When CsInZnF6 [P312] is calculated with MGGAC, the electron effective mass is 0.64 m_e.
When LaAu4Ge3 [P4/mmm] is calculated with DFT-HSE06, the calculated band gap is 0.0 eV.
We ran PBEsol+SOC on Y2Co2O5 [P42/m] and found that its magnetic moment is 0.2 μB/atom.
We ran SCAN on Cr3Si [Pm-3n] and found that its volume is 11 Å³/atom. In the lab, it shows a volume of 11.81 Å³/atom (diffraction).